germanium(IV) oxide (C2/c, no. 15), -0.5% biaxial strain parallel to (001) / PET-OMAD-S (machine-learned potential) / volume: 15.7 Å³ per atom; vs experiment: unstrained GeO2 (P42/mnm): volume = 9.26 Å³/atom (diffraction)
Sr2HfRuO6 (P4/mcc, no. 124), -1.2% biaxial strain parallel to (001) / PBE / volume: 13.0 Å³ per atom